formula	space group	case	measured	functional	remark	result
CoMoTiMn	P4mm	-	-	PET-OMat-S (machine-learned potential)	-	elastic stiffness c44 67.80 GPa; ν_VRH 0.296; longitudinal sound speed in the polycrystalline material 5.637 km s⁻¹; speed of sound (shear waves, polycrystal) 3.034 km s⁻¹; Debye temperature from elastic constants 423.4 K
RhRuZrMg	P-42m	-	-	PBEsol	-	mean atomic volume 15.8 Å³/atom
AuSrS2	R-3m	-	-	PBEsol	doubtful: the cell's symmetry or starting geometry may have kept it from a lower structure	elastic stiffness c44 -1.89 GPa
Zn4Cd2S5Te	P3	-1.5% biaxial strain in the (0001) plane	-	evGW0@r2SCAN	-	calculated band-gap energy 2.97 eV
IrNaCs2O6	Fm-3m	-	-	PBEsol	-	lowest zone-center optical phonon frequency (negative if imaginary) 80.20 1/cm
W2ZrC2	Immm	-	-	r2SCAN	-	calculated band-gap energy 0.00 eV
TiMgCl6	R-3	-	-	SevenNet-l3i5 (machine-learned potential)	-	ΔEf -1.61 eV per atom
C49 titanium disilicide	-	-	band gap = 0 eV (C49, metallic, no gap)	rVV10	-	calculated band-gap energy 0.00 eV
K2CN2	I4/mmm	-	-	r2SCAN	-	conduction-band effective mass 0.69 mₑ
In2Al4As5Bi	P3m1	-	-	HSE06	-	unit-cell parameter a 4.177 Å; unit-cell edge length c 20.66 Å; ρ 4.899 g/cm3; average distance from each atom to its closest neighbor 2.516 Å; minimum first-shell coordination distance d_min of Bi 2.647 Å; first-shell Bi bond distance (max.) 2.728 Å
C26H16O2	P2_1/c	at 1 GPa	C26H16O2 (P21/c) at ambient pressure: volume = 10.26 Å³/atom (296 K, diffraction)	PET-OMat-S+D3(BJ) (machine-learned potential)	-	mean atomic volume 9.1 Å³/atom
Gd2CN2O2	P-3m1	-	-	HSE06	-	calculated band-gap energy 4.97 eV
Y2Mg	I4/mmm	-	-	SevenNet-0 (machine-learned potential)	-	Hill shear modulus 8.05 GPa; polycrystalline Young's modulus (Hill) 22.68 GPa; elastic stiffness c11 43.98 GPa; elastic stiffness c12 37.33 GPa; elastic stiffness c13 40.80 GPa; elastic stiffness c33 55.66 GPa
LiAg2	Fd-3m	-	-	SevenNet-0 (machine-learned potential)	-	longitudinal sound speed in the polycrystalline material 3.688 km s⁻¹; speed of sound (shear waves, polycrystal) 1.719 km s⁻¹; Debye temperature from elastic constants 211.2 K
Bi2Sn2Mg	R-3m	-	-	AM05	without LO-TO splitting	highest phonon wavenumber at q = 0 (without LO–TO splitting) 163 1/cm
AgKO2	C2/c	-	-	SevenNet-l3i5 (machine-learned potential)	-	mean atomic volume 20.9 Å³/atom